Compound, Symmetry, System, Functional, Remark, Result, experiment
wurtzite MgSe, P6_3mc, "Mg-site Hf (Hf(Mg)), 1 in 24", r²SCANh, -, calculated largest spacing between adjacent energy levels near the Fermi level 3.290 eV; calculated gap between the highest occupied and lowest unoccupied levels 0.535 eV; net spin magnetic moment per cell 2 μ_B; maximum spin magnetic moment on a single atom 1.184 μ_B, "undoped MgSe (zinc blende, F-43m): band gap 4.05 eV (300 K)"
Sc3GaO6, R-3, "Hf substituting for Sc, 1 in 12", HSE, -, calculated largest spacing between adjacent energy levels near the Fermi level 6.188 eV; calculated gap between the highest occupied and lowest unoccupied levels 0.000 eV, -
rhombohedral LaGaO3, R-3c, "V substituting for La, 1 in 6", HSE, doubtful, calculated largest spacing between adjacent energy levels near the Fermi level 3.239 eV, undoped LaGaO3 (Pnma): band gap 4.4 eV
GaSrF5, C2/c, -, DFT-LDA, -, calculated largest spacing between adjacent energy levels near the Fermi level 5.753 eV; calculated gap between the highest occupied and lowest unoccupied levels 5.753 eV, -
β-FeB4O7, -, "Fe-site Mn (Mn(Fe)), 1 in 4", HSE, doubtful, calculated largest spacing between adjacent energy levels near the Fermi level 3.916 eV, -
IrBa2O4, P4/mmm, "neutral Ba vacancy (V(Ba)), 28-atom cell", CAM-B3LYP, not the ground state, calculated largest spacing between adjacent energy levels near the Fermi level 1.266 eV; calculated gap between the highest occupied and lowest unoccupied levels 0.000 eV; net spin magnetic moment per cell 10 μ_B; maximum spin magnetic moment on a single atom 1.165 μ_B, "IrBa2O4 (I4/mmm): band gap 0.11 eV (film, 295 K, optical absorption edge)"
Mo4S5Te3, Pm, -, HSE06+D3(BJ), -, calculated largest spacing between adjacent energy levels near the Fermi level 0.979 eV; calculated gap between the highest occupied and lowest unoccupied levels 0.979 eV, -
Zn5CdS2Se4, P1, -, r²SCAN, -, calculated largest spacing between adjacent energy levels near the Fermi level 1.880 eV; calculated gap between the highest occupied and lowest unoccupied levels 1.880 eV, -
Li2RbSbSe4, I-42m, "neutral interstitial Kr atom (Kr(i)), 64-atom cell", TASK, -, calculated largest spacing between adjacent energy levels near the Fermi level 2.118 eV; calculated gap between the highest occupied and lowest unoccupied levels 2.118 eV, -
cubic inverse perovskite Ca3GeO, -, "O-site Se (Se(O)), 1 in 8", HSE, -, calculated largest spacing between adjacent energy levels near the Fermi level 0.626 eV; calculated gap between the highest occupied and lowest unoccupied levels 0.626 eV, "undoped Ca3GeO (Imma): band gap 0.8 eV (powder, diffuse reflectance)"
Zn3S2Te, Cc, "P substituting for S (site 1 of 2), 1 in 12", r²SCAN+rVV10, "doubtful: the moment doesn't fit the electron count, so bands are partly filled on this k-mesh", calculated largest spacing between adjacent energy levels near the Fermi level 1.891 eV; calculated gap between the highest occupied and lowest unoccupied levels 0.000 eV, -
In2MgGeO6, R3, "neutral Mg vacancy (V(Mg)), 40-atom cell", evGW@r²SCAN, -, calculated largest spacing between adjacent energy levels near the Fermi level 2.170 eV, -
B3N2P, C222, "neutral P vacancy (V(P)), 72-atom cell", r²SCAN+D3(BJ), -, calculated largest spacing between adjacent energy levels near the Fermi level 1.157 eV; calculated gap between the highest occupied and lowest unoccupied levels 0.527 eV, -
Li3RhH4, Cmcm, -, HSE, -, calculated largest spacing between adjacent energy levels near the Fermi level 1.050 eV; calculated gap between the highest occupied and lowest unoccupied levels 1.050 eV, -
Zn6AgTi7O21, P1, close pair, HSE, -, calculated largest spacing between adjacent energy levels near the Fermi level 2.660 eV; calculated gap between the highest occupied and lowest unoccupied levels 1.187 eV, -
double perovskite TaAlSr2O6, -, "Ta-site Pt (Pt(Ta)), 1 in 4", r²SCAN, -, calculated largest spacing between adjacent energy levels near the Fermi level 2.774 eV; calculated gap between the highest occupied and lowest unoccupied levels 0.000 eV, -
SrKBrI2, Cmcm, "neutral K on the Sr site (K(Sr)), 30-atom cell", HISS, -, calculated largest spacing between adjacent energy levels near the Fermi level 4.594 eV; net spin magnetic moment per cell 1 μ_B; maximum spin magnetic moment on a single atom 0.201 μ_B, -
spinel Ga2ZnO4, -, "Zn-site Hf (Hf(Zn)), 25% Hf", TASK, -, calculated largest spacing between adjacent energy levels near the Fermi level 3.779 eV; calculated gap between the highest occupied and lowest unoccupied levels 0.000 eV, -
Bi2Sr2O5, P2_1/m, -, HSE, -, calculated largest spacing between adjacent energy levels near the Fermi level 3.265 eV; calculated gap between the highest occupied and lowest unoccupied levels 3.265 eV, -
Ga5Al3P5As3, Pm, "neutral As-on-Al antisite (site 2 of 3), 32-atom cell", WC, -, calculated largest spacing between adjacent energy levels near the Fermi level 0.223 eV; calculated gap between the highest occupied and lowest unoccupied levels 0.000 eV, -
SnGe11, P31m, -, HSE, -, calculated largest spacing between adjacent energy levels near the Fermi level 0.369 eV; calculated gap between the highest occupied and lowest unoccupied levels 0.369 eV, -
GeO, -, "Ge-site Al (Al(Ge)) in a sheet, 12.5% Al", HSE, -, calculated largest spacing between adjacent energy levels near the Fermi level 1.663 eV; calculated gap between the highest occupied and lowest unoccupied levels 1.663 eV; net spin magnetic moment per cell 1 μ_B; maximum spin magnetic moment on a single atom 0.094 μ_B, -
Al4AsSb3, P3m1, "neutral Sb vacancy (V(Sb)) (site 2 of 3), 72-atom cell", B3LYP, doubtful, calculated largest spacing between adjacent energy levels near the Fermi level 0.642 eV; calculated gap between the highest occupied and lowest unoccupied levels 0.642 eV; net spin magnetic moment per cell 1 μ_B, -
Sc2AlN3, Pmmn, "Ga substituting for Sc (site 2 of 2), 1 in 16", HISS, -, calculated largest spacing between adjacent energy levels near the Fermi level 2.162 eV; calculated gap between the highest occupied and lowest unoccupied levels 2.162 eV, -
AlGdO3, Imma, "O-site N (N(O)) (5-fold site), 1 in 24", HSE, -, calculated largest spacing between adjacent energy levels near the Fermi level 2.598 eV; calculated gap between the highest occupied and lowest unoccupied levels 2.232 eV; net spin magnetic moment per cell 57 μ_B; maximum spin magnetic moment on a single atom 6.996 μ_B, undoped AlGdO3 (Pnma): optical gap 7.08 eV (host exciton energy)
InS, Pnnm, "In-site Te (Te(In)), 1 in 16", optPBE-vdW, -, calculated largest spacing between adjacent energy levels near the Fermi level 0.884 eV; calculated gap between the highest occupied and lowest unoccupied levels 0.000 eV, "undoped InS (Pnnm): band gap 1.9 eV (single crystal, 300 K, optical measurements)"
BiAlMg2O6, R3, -, HSE, -, calculated largest spacing between adjacent energy levels near the Fermi level 3.611 eV; calculated gap between the highest occupied and lowest unoccupied levels 3.052 eV, -
SiN2, Pa-3, -, GGA-PBEsol, -, calculated largest spacing between adjacent energy levels near the Fermi level 5.098 eV; calculated gap between the highest occupied and lowest unoccupied levels 5.098 eV, -
CdSrCs2As2, P-4m2, -, GGA-PBEsol, -, calculated largest spacing between adjacent energy levels near the Fermi level 0.671 eV; calculated gap between the highest occupied and lowest unoccupied levels 0.671 eV, -
Al3In2PSb4, Imm2, -, HSE, -, calculated largest spacing between adjacent energy levels near the Fermi level 0.934 eV; calculated gap between the highest occupied and lowest unoccupied levels 0.934 eV, -
Li8PtO6, R-3, "N substituting for O, 4.17% N", HSE, -, calculated largest spacing between adjacent energy levels near the Fermi level 2.299 eV; calculated gap between the highest occupied and lowest unoccupied levels 2.299 eV; net spin magnetic moment per cell 1 μ_B; maximum spin magnetic moment on a single atom 0.636 μ_B, -
MoInO4F, C2/m, "O-site P (P(O)) (site 3 of 3), 1 in 16", r²SCANh, -, calculated largest spacing between adjacent energy levels near the Fermi level 2.188 eV; calculated gap between the highest occupied and lowest unoccupied levels 2.188 eV; net spin magnetic moment per cell 1 μ_B; maximum spin magnetic moment on a single atom 0.355 μ_B, -